Crystal, Symmetry, Case, Theory, Remark, Result, experimental value
Li₃BiS₃, R3c, -, MACE-MPA-0 (machine-learned potential), -, volume 20.5 Å³ per atom, -
TaNb₅, P2/m, lattice fixed to that of TaW₅, r2SCAN+rVV10, -, density of states within about 0.2 eV of the Fermi level 1.203 states/eV per atom, -
thallium indium disulfide-III, -, -, MACE-MPA-0 (machine-learned potential), -, volume 24.7 Å³ per atom, volume = 23.63 Å³/atom (diffraction)
PbSrHf2O6, P4/mmm, on the lattice of BaSrHf2O6, DFT (PBEsol), doubtful, hole mass (harmonic mean over directions) 1.494 m_e, -
Ga₂AlN₃, P3m1, "ordering with P3m1 symmetry, 33% of pairs unlike", PW91, -, calculated smallest direct gap 2.765 eV, "Ga2AlN3 (alloy, P63mc): band gap = 4.09 eV (film, photoluminescence peak)"
Al₂TaNbO₈, Cm, -1.5% (001) biaxial strain, MACE-MPA-0+D3(BJ) (machine-learned potential), -, "energy relative to the unstrained cell 5.891 meV/atom; mean in-plane stress, positive in tension -5.338 GPa", -
PdMnTe₂Se₂, P2/m, -, PET-OMat-S (machine-learned potential), -, shear modulus (Hill average) 10.80 GPa; Young's modulus (Hill average) 29.29 GPa, -
BaTiO3, I4/m, +2% biaxial strain in the (001) plane, AM05, doubtful, hole mass (harmonic mean over directions) 2.420 m_e, -
AgCuBr₂, P3m1, -, DFT (PBEsol), -, lowest optical phonon at the zone centre (negative if imaginary) 22.99 cm⁻¹, -
tetragonal PTO, -, -, DFT-LDA, -, volume 12.1 Å³ per atom, "volume = 12.67 Å³/atom (158 K, diffraction)"
Li₂HfN₂, P3̄m1, -, DFT (PBE), -, elastic constant C33 193.5 GPa; elastic constant C44 107.7 GPa; Poisson's ratio (Hill average) 0.159; longitudinal speed of sound in a polycrystal 6.351 km/s; transverse speed of sound in a polycrystal 4.043 km/s; elastic Debye temperature 612.4 K, -
AlInGa₂O₆, P3̄m1, -, SevenNet-l3i5+D3(BJ) (machine-learned potential), -, formation energy -2.05 eV per atom, -